Ta5W4 [I4/mmm, #139]
functional: LDA
calculated band gap: 0.00 eV

Ti [P6/mmm]
functional: WC
calculated band gap: 0.00 eV
experiment: Ti (P63/mmc): band gap = 0 eV (a metal, no gap)

TaNb5Ir2 [P-4m2]
functional: r2SCAN
calculated band gap: 0.00 eV

TiW5 [C2/m, #12]
functional: PBEsol+DMFT
calculated band gap: 0.00 eV

Na2La2SbCl5 [I4/mmm, #139], 0.5 GPa
functional: HSE06+D3(BJ)
calculated band gap: 0.39 eV

Nb6Sn2As [P-62m, #189], constrained to the Hf6Sn2As lattice
functional: HSEsol
calculated band gap: 0.00 eV

Pt2FeNi [Imm2, #44]
functional: PBEsol
calculated band gap: 0.00 eV

triclinic CaGe2O5, ε_biax = +1% in the (010) plane
functional: HSE06
calculated band gap: 4.46 eV

BaAg2GeSe4 [I-42m, #121], constrained to the BaAg2SiSe4 lattice
functional: r2SCAN
calculated band gap: 0.40 eV
experiment: unstrained BaAg2GeSe4 (I222): band gap = 1.57 eV (298 K, diffuse reflectance)

ordered Mg0.5Zn0.5PbP2O8 [C2/m, #12]
functional: mBJ
calculated band gap: 2.42 eV

ordered Ga0.8Al0.2As0.6Sb0.4 [Imm2, #44], ε_biax = +1.5% in the (100) plane
functional: HSE06
calculated band gap: 0.75 eV

Hf3Zr3PdSb2 [P-62m, #189], ε_biax = +4.5% in the (0001) plane
functional: OFR2
calculated band gap: 0.00 eV